Simulation summary

* W7Ta (C2/m): PBE mean Ta-site bond distance (CN = 8) 2.776 Å
* trigonal Te (P3121): r²SCAN calculated E_gap 0.50 eV; vs expt.: band gap = 0.33 eV
* trigonal GeSnS₃Se (P3m1), under biaxial strain of -4.5% in the (0001) plane: r2SCAN+D3(BJ) E_strain 52.87 meV per atom, ⟨σ∥⟩ (tension positive) -9.110 GPa
* cubic TiNiZn₂ (Fm3̄m): PBEsol average volume per atom 13.0 Å³ per atom
* rock-salt PbSe (Fm3̄m): PBE shear modulus (VRH average) 28.47 GPa, VRH Young's modulus 71.08 GPa, second-order elastic constant C11 117.2 GPa, second-order elastic constant C12 12.00 GPa, second-order elastic constant C44 18.40 GPa, VRH Poisson's ratio 0.248; vs expt.: shear modulus = 25.9 GPa (clausthalite), Young's modulus = 64.3 GPa (polycrystal, resonant ultrasound spectroscopy), C11 = 123.7 GPa (rock salt, 298 K), C12 = 19 GPa (300 K), C44 = 15.53 GPa (cubic, single crystal, 298 K), Poisson's ratio = 0.28
* Y2Re4SiGeC2 (Amm2), -2.4% biaxial strain in the (001) plane: r²SCAN average volume per atom 15.4 Å³ per atom
* SbP, free-standing 2D crystal: HSE06@PBE (remark: doubtful: the step to a band edge, which was taken from another method's bands, may not hold here) calculated E_gap 0.70 eV
* trigonal Au₃CdSn (P3m1): SevenNet-0 (machine-learned potential) average volume per atom 22.3 Å³ per atom
* tetragonal Cs₂BaSnBr₂Cl₄ (I4/mmm), lattice parameters set to Cs₂PbSnBr₂Cl₄ values: r²SCAN calculated E_gap 3.43 eV
* hexagonal BiS₂ (P6₃/mmc): LDA (remark: doubtful: it includes the strain energy of another functional's geometry) enthalpy of formation -0.05 eV/atom
* orthorhombic In₃PSb₂ (Imm2), under uniaxial strain of +0.75% in the [100] direction: revPBE E_strain 0.216 meV per atom, applied uniaxial stress (σ > 0 for tension) 0.436 GPa
* cubic LiPt₇ (Fm3̄m): PBEsol electronic density of states near the Fermi level (within about 0.2 eV) 1.162 states/eV per atom, shear modulus (VRH average) 101.9 GPa, VRH Young's modulus 271.8 GPa, second-order elastic constant C11 366.1 GPa, second-order elastic constant C12 224.7 GPa, second-order elastic constant C44 130.2 GPa
* CsLaS2 (R-3m), +1% biaxial strain in the (0001) plane: PET-OMAD-S (machine-learned potential) (remark: without LO-TO splitting) top zone-centre optical mode 206 cm⁻¹
* trigonal Sc₂Ge₂Te₅ (P3̄m1): rev-vdW-DF2 lattice parameter a 4.169 Å, cell parameter along the c axis 17.07 Å, density 5.645 g/cm³, mean NN distance 2.916 Å, minimum first-shell coordination distance d_min of Te 2.843 Å, maximum distance from Te to its first-shell neighbors 3.064 Å
* monoclinic ordered Si₀.₅Ge₀.₅ (Pm): MACE-MPA-0 (machine-learned potential) (remark: without LO-TO splitting) top zone-centre optical mode 402 cm⁻¹; vs expt.: Si0.5Ge0.5 (diamond-type random alloy, Fd-3m): highest zone-centre phonon = 490 cm⁻¹ (film, 300 K, Raman scattering)
* trigonal Cd₂BeSeTe₂ (P3m1): PBE incompressibility 43 GPa